DFT results

* C19H14F6N2 in P-1, No. 2, at 1 GPa: rVV10 volume per atom 9.3 Å³ per atom; vs measured: C19H14F6N2 (P-1) at ambient pressure: volume 10.38 Å³/atom (90 K, diffraction)